Q: What does WC give for hexagonal Hf₃Zr₃CoBi₂ in P-62m, hexagonal (+1% biaxial strain in the (0001) plane)?
A: The calculated band gap is 0.00 eV.

Task: estimate the WC result for LaCr4Se8 in R-3m (no spin).
Answer: calculated band gap 0.00 eV

Task: estimate the r2SCAN+D3(BJ) result for monoclinic CI₃F₃Si in C2/m, monoclinic.
Answer: calculated band gap 3.27 eV

Task: estimate the DFT-HSE06 result for orthorhombic silver thiophosphate in Pmn2₁, orthorhombic (-2.4% uniaxial strain along [010]).
Answer: calculated band gap 2.22 eV
When unstrained Ag3PS4 (Pmn21) is measured, the band gap is 2.43 eV (powder, diffuse reflectance).

Q: What does DFT-HSE06 give for monoclinic Sc₂GeO₅ in C2/c, monoclinic?
A: The calculated band gap is 6.18 eV.

Q: What does vdW-DF-C09 give for orthorhombic Pb₂Sn₄CdHgTe₈ in Fmmm, orthorhombic?
A: The calculated band gap is 0.00 eV.

Task: estimate the DFT-HSE06 result for trigonal AgIn₂LaBi₂ in P-3m1, trigonal.
Answer: calculated band gap 0.00 eV

Q: What does BEEF-vdW give for tetragonal Th₂NiSnN₂As₂ in P-4m2, tetragonal?
A: The calculated band gap is 0.00 eV.

Q: What does DFT-HSE06 give for tetragonal hafnium titanate in P-42₁m, tetragonal (+1.6% biaxial strain in the (001) plane)?
A: The calculated band gap is 3.94 eV.
Experimentally, HfTiO4 (orthorhombic, Pbcn) has an optical gap of 3.42 eV (film, as deposited, indirect allowed transition, XPS Hf:Ti 0.48:0.52, optical absorption).

Task: estimate the DFT-PBEsol result for Ti4Co2AgIn4 in P2/m (-2.4% biaxial strain in the (001) plane).
Answer: calculated band gap 0.00 eV

Q: What does DFT-PBEsol give for hexagonal Hf₂FeCo₃ in P6₃/mmc, hexagonal?
A: The calculated band gap is 0.00 eV.

Task: estimate the DFT-HSE06 result for monoclinic Au₃AlSbP in P2₁/m, monoclinic.
Answer: calculated band gap 0.00 eV

Task: estimate the MN15 result for orthorhombic Sc₃AlGaN₅ in Imm2, orthorhombic.
Answer: calculated band gap 3.36 eV

Task: estimate the DFT-HSE06 result for monoclinic Y₂Sc₃GaN₆ in Pm, monoclinic.
Answer: calculated band gap 1.32 eV

Task: estimate the HSE06@PBE result for LiTaTe2 in P63/mmc.
Answer: calculated band gap 0.85 eV

Q: What does DFT-r2SCAN give for NaAuSe in Cmme?
A: The calculated band gap is 2.22 eV.

Q: What does DFT-HSE06 give for tetragonal NiPd₅Si₃ in I-4m2, tetragonal (-1.5% uniaxial strain along [100], other dimensions held)?
A: The calculated band gap is 0.00 eV.

Task: estimate the r2SCAN+SOC result for rhombohedral TaTi₃Si₄C₈ in R3m, rhombohedral (at 2 GPa).
Answer: calculated band gap 0.00 eV

Q: What does PBEsol+DMFT give for orthorhombic TaCo₆Al₅ in Cmmm, orthorhombic?
A: The calculated band gap is 0.00 eV.

Q: What does DFT-HSE06 give for TaW3Mo4Ru4Pt4 in Immm?
A: The calculated band gap is 0.00 eV.

Task: estimate the GW (G0W0 from r2SCAN) result for monoclinic C₁₀H₈N₂S₂ in P2₁/c, monoclinic (at 0.5 GPa).
Answer: calculated band gap 4.76 eV

Q: What does DFT-HSE06 give for LiIn5S4Se4 in P-42m (-2% uniaxial strain along [110])?
A: The calculated band gap is 2.08 eV.

Task: estimate the DFT (LDA) result for trigonal Nb₃CrAl₂B₂ in P3m1, trigonal.
Answer: calculated band gap 0.00 eV

Task: estimate the DFT-HSE06 result for BaRhIrSn2 in I-4m2 (-1.2% biaxial strain in the (100) plane).
Answer: calculated band gap 0.00 eV

Task: estimate the DFT-PBEsol result for anticotunnite magnesium germanide (-0.8% biaxial strain in the (001) plane).
Answer: calculated band gap 0.00 eV
In experiments on unstrained Mg2Ge (Fm-3m), the band gap is 0.53 eV (300 K, indirect).

Q: What does DFT-HSE06 give for tetragonal bismuth ferrite (-1.2% uniaxial strain along [110])?
A: The calculated band gap is 3.01 eV.

Q: What does r2SCANh give for monoclinic Cd₄MgSTe₄ in Cm, monoclinic?
A: The calculated band gap is 1.80 eV.

Task: estimate the HSEsol result for tetragonal Ba₂FePbO₆ in P4/mmm, tetragonal.
Answer: calculated band gap 0.00 eV

Q: What does DFT-PBEsol give for tetragonal Lu₅CSe₄ in I4/m, tetragonal?
A: The calculated band gap is 0.00 eV.

Q: What does r2SCAN+D4 give for tetragonal Hg₂SiTe₄ in I-42m, tetragonal?
A: The calculated band gap is 1.05 eV.

Task: estimate the DFT-HSE06 result for Cs2RbMnO4 in Imm2 (spins parallel) (remark: doubtful: the run may have ended in a false, metastable or unconverged electronic or spin state).
Answer: calculated band gap 3.73 eV

Task: estimate the optB88-vdW result for monoclinic FeCo₂Se₄ in C2/m, monoclinic.
Answer: calculated band gap 0.00 eV